Calculated properties

| Crystal | Symmetry | System | Theory | Remark | Result | measured |
|---|---|---|---|---|---|---|
| Ir4CoPtNi2 | #115 | 2 + 2 superlattice | MS1 | - | mean density of states in a window of roughly ±0.4 eV centred on EF 1.131 states/eV per atom | - |
| ordered LiTa0.5Nb0.5O2 | #164 | 2 + 2 superlattice | DFT (PBEsol) | - | K0 169 GPa | - |
| Hf2As | #139 | - | MS1 | - | mean density of states in a window of roughly ±0.4 eV centred on EF 0.530 states/eV per atom | - |
| MgCoPtSi2 | #12 | 1 + 1 superlattice | SCAN | - | theoretical bandgap energy 0.00 eV | - |
| CsAuSe2 | #127 | - | HSE06 hybrid DFT | - | formation energy per atom -0.67 eV per atom | - |
| ordered ZnS0.25Se0.75 | #121 | - | r2SCAN meta-GGA | - | hole effective mass (harmonic mean over directions) 0.309 m_0 | - |
| CdBr2 | - | 2D sheet, two layers, turned 180°, Br over Cd | HSE06@PBE | - | ionization potential (IP) 7.97 eV | - |
| Sc2Se3 | - | 2D sheet, two layers, turned 180°, Se over a deeper Se | rev-vdW-DF2 | - | electron affinity χ 5.08 eV | - |
| NbAu4Ag | P4/mmm | - | PET-MAD-S 1.6 (machine-learned potential) | - | formation energy per atom -0.09 eV per atom | - |
| MgCd2Ga | Cmcm | - | r2SCAN meta-GGA | doubtful: it includes the strain energy of another functional's geometry | formation energy per atom -0.01 eV per atom | - |
| wurtzite CdS | #186 | - | DFT (PBEsol) | - | K0 62 GPa | bulk modulus = 60.7 GPa (greenockite, single crystal, 298 K, adiabatic, constant electric field) |
| DyCo2BC | #107 | - | SevenNet-l3i5 (machine-learned potential) | - | K0 174 GPa | - |
| Sr2Au3Al4As | #115 | - | DFT (PBEsol) | - | volume per atom 20.9 A^3/atom | - |
| Cu3Ag3Al2 | #25 | 1 + 1 superlattice | SevenNet-l3i5 (machine-learned potential) | - | GH 27.59 GPa; Hill Young's modulus EH 76.44 GPa; highest zone-center phonon frequency of the computed cell 255.8 cm⁻¹; polycrystalline Poisson's ratio ν (Hill average) 0.385; vL (polycrystal) 4.322 km s⁻¹; transverse acoustic velocity vT in polycrystalline form 1.866 km s⁻¹ | - |
| PdPtSi | #129 | 1 + 1 superlattice | r2SCAN meta-GGA | - | volume per atom 15.4 A^3/atom | - |
| Sc3Pt2 | #164 | - | r2SCAN meta-GGA | - | volume per atom 20.3 A^3/atom | - |
| Ge | #96 | - | GFN1-xTB (tight binding) | - | volume per atom 22.4 A^3/atom | volume = 20.45 Å³/atom (diffraction) |
| MgPb2SnSe2S2 | #8 | 1 + 1 superlattice | DFT (PBEsol) | - | volume per atom 24.5 A^3/atom | - |
| Mg2LaSmCu4 | #164 | 2 + 2 superlattice | HISS | - | mean density of states in a window of roughly ±0.4 eV centred on EF 0.500 states/eV per atom; spin polarisation of the electronic states near the Fermi level 11.38 %; maximum spin magnetic moment on a single atom 5.788 Bohr magnetons | - |
| Hf2OsAl3 | P63/mmc | - | optB88-vdW | doubtful: it includes the strain energy of another functional's geometry | formation energy per atom -0.58 eV per atom | - |
| YLuGe2 | #51 | 1 + 1 superlattice | N12 | - | formation energy per atom -0.92 eV per atom | - |
| W2RhAg | #123 | - | HSEsol | - | mean density of states in a window of roughly ±0.4 eV centred on EF 0.639 states/eV per atom | - |
| Zr2Ti2Ag | #65 | 1 + 1 superlattice | MACE-MPA-0 (machine-learned potential) | - | formation energy per atom 0.01 eV per atom | - |
| Ba2Co3Rh3Pb4 | P6/mmm | 2 + 2 superlattice | DFT (PBEsol) | - | volume per atom 20.7 A^3/atom | - |